[GGA-PBEsol] Ga2AlP2As (P3m1, trigonal), neutral As vacancy, supercell of 24 atoms (remark: doubtful: the moment doesn't fit the electron count, so bands are partly filled on this k-mesh): calculated max. energy gap near EF = 0.467 eV, calculated HOMO-LUMO gap = 0.000 eV
[r2SCAN+D3(BJ)] gamma-GaSe (R3m): calculated max. energy gap near EF = 1.257 eV, calculated HOMO-LUMO gap = 1.257 eV [experiment: band gap 2.01 eV (295 K, photoluminescence peak)]
[r²SCAN] ordered WSe1.75Te0.25 (P3m1, trigonal), neutral Se interstitial, supercell of 36 atoms: calculated max. energy gap near EF = 0.665 eV, calculated HOMO-LUMO gap = 0.665 eV
[GGA-PBEsol] alpha-silicon nitride, neutral antisite Si on the N sublattice (site 4 of 4), supercell of 28 atoms: calculated max. energy gap near EF = 2.185 eV, calculated HOMO-LUMO gap = 0.572 eV [experiment: undoped Si3N4 (P31c): optical gap 5.6 eV (powder, diffuse reflectance edge)]
[GGA-PBE] hexagonal zinc(II) sulfide, P incorporated on the S sublattice, substitution level 1/18 (remark: doubtful: the moment doesn't fit the electron count, so bands are partly filled on this k-mesh): calculated max. energy gap near EF = 1.841 eV, calculated HOMO-LUMO gap = 0.000 eV [experiment: undoped ZnS (2H, P63mc): band gap 3.91 eV (2 K, gap at Gamma)]
[GGA-PBEsol] KBBF (KBe2BO3F2) (R32), Si substituting for B, 1 in 4: calculated max. energy gap near EF = 2.524 eV, calculated HOMO-LUMO gap = 1.643 eV [experiment: undoped KBe2BO3F2 (R32): optical gap 8.43 eV (UV absorption edge)]
[DFT-LDA] BaSrCuO2Br (R3m), K substituting for Ba, 1 in 4: calculated max. energy gap near EF = 2.565 eV, calculated HOMO-LUMO gap = 0.000 eV
[r2SCAN+D3(BJ)-ATM] ordered WSe1.25S0.75 (Cm, monoclinic), P incorporated on the S sublattice (site 1 of 3), substitution level 1/6: calculated max. energy gap near EF = 0.608 eV, calculated HOMO-LUMO gap = 0.000 eV